First-principles data

Compound  Space group  measured  Method  Remark  Formation energy [eV/atom]
MgRa$_{2}$F$_{6}$  I4/mmm, tetragonal  -  PET-MAD-S 1.6 (machine-learned potential)  -  -4.06
spinel Sn$_{3}$N$_{4}$  -  -  RPA@r2SCAN  -  0.08
Cu$_{2}$Ag$_{3}$  P4/mmm, tetragonal  -  r2SCAN+SOC  doubtful: it includes the strain energy of another functional's geometry  0.06
spinel Sc$_{2}$MgSe$_{4}$  Fd$\bar{3}$m, cubic  -  PET-MAD-S 1.6 (machine-learned potential)  -  -1.84
Fe3Al  P63/mmc  Fe3Al (Fm-3m): formation enthalpy -78 kJ/mol (assessed experimental data)  PET-OMat-S (machine-learned potential)  -  -0.18
Mg4RhPd2Au  R-3m  -  r2SCAN  -  -0.64
GaCuPd  I4mm, tetragonal  -  BEEF-vdW  doubtful: it includes the strain energy of another functional's geometry  -0.30
La$_{4}$CaTe$_{5}$  I4/mmm, tetragonal  -  r2SCAN  -  -1.85
AlInO$_{3}$  Pnma, orthorhombic  -  MACE-MPA-0+D3(BJ) (machine-learned potential)  -  -2.50
GaBP$_{2}$  P3m1, trigonal  -  HSE06  -  -0.21
Ir$_{6}$Te$_{3}$S  R3, rhombohedral  -  PBEsol  -  0.24
Mg2La8In  C2/m  -  HSE06  doubtful: it includes the strain energy of another functional's geometry  -0.18
Ti$_{2}$PbSnO$_{6}$  I4mm, tetragonal  -  PBEsol  -  -2.41
InMn$_{3}$Ti$_{5}$  Imm2, orthorhombic  -  vdW-DF-cx  doubtful: it includes the strain energy of another functional's geometry  -0.16
W$_{3}$BaSe$_{3}$  P6$_{3}$/m, hexagonal  -  PET-MAD-S 1.6 (machine-learned potential)  -  -0.75
La$_{4}$AsPSe$_{2}$  C2, monoclinic  -  r2SCAN  -  -2.11